crystal & space group & system & functional & remark & computed band-gap energy [eV] & experimental value \\
\hline
B6V2W & R-3m & - & DFT-PBEsol & - & 0.0 & - \\
SiTe2 & Ibam & +1.5% isotropic strain within the (001) plane & DFT (LDA) & - & 0.0 & - \\
BiCaO3 & R3 & external pressure of 5 GPa & DFT-HSE06 & - & 3.2 & - \\
AuF3 & R-3m & - & DFT (LDA) & - & 0.0 & - \\
AlRu & P2/m & with the lattice vectors of AgAl & DFT-HSE06 & - & 0.0 & unstrained AlRu (Pm-3m): band gap = 0 eV (metallic, no gap) \\
Li2CrOF5 & Cm & - & revPBE0 & - & 5.2 & - \\
defect chalcopyrite Al2CdTe4 & I-4 & - & PBEsol+D3(BJ) & - & 1.7 & - \\
Ti4IrCu3 & P4mm & - & PBEsol+DMFT & - & 0.0 & - \\
HfIn2MgO6 & R3 & -4.5% uniaxial deformation along [11-20] & HSEsol & - & 4.1 & - \\
Al2NiPtTi2 & P-6m2 & - & PBEsol+DMFT & - & 0.0 & - \\
β-HgS & F-43m & - & DFT-HSE06 & - & 0.4 & HgS (F-43m): optical gap = 0.54 eV (film, absorption edge from transmission and reflection) \\
2H-NbSe2 & P63/mmc & +4.5% shear strain between [1-100] and [0001] & HSE06+D3(BJ) & - & 0.0 & unstrained NbSe2 (2H, P63/mmc): band gap = 0 eV (a metal, no gap) \\
ordered InP0.8Sb0.2 & Imm2 & -1.2% isotropic strain within the (100) plane & HISS+SOC & - & 1.2 & - \\
Cd4Zn3Se7 & R3m & on the lattice of Cd4Zn3S7 & DFT-HSE06 & - & 1.9 & - \\
AlAuS2 & Pccm & - & evGW@r2SCAN & - & 2.3 & - \\
scheelite LuNbO4 & - & - & DFT-HSE06 & - & 5.5 & - \\
ordered CdS0.2Se0.4Te0.4 & R3m & with the lattice vectors of Hg5SSe2Te2 & DFT-HSE06 & - & 1.0 & - \\
PtZn2 & P-3m1 & - & DFT-HSE06 & - & 0.0 & - \\
ordered PbSn0.5Ge0.5P2 & I-4 & - & DFT-HSE06 & - & 0.3 & - \\
AgAuIn4 & P4/mmm & - & DFT-HSE06 & - & 0.0 & - \\
LaHfPt2Ge2 & P-3m1 & - & DFT-HSE06 & - & 0.0 & - \\
MoN2Zn & P63mc & - & DFT-HSE06 & doubtful & 0.5 & - \\
Ag3AuSeTe & R3 & -1.6% isotropic strain within the (0001) plane & DFT-r2SCAN & - & 0.5 & - \\
Al2S3 & C2/m & -3% biaxial strain in the (001) plane, other dimensions held & HSE06+D3(BJ) & - & 3.2 & unstrained Al2S3 (P61): band gap = 4.1 eV \\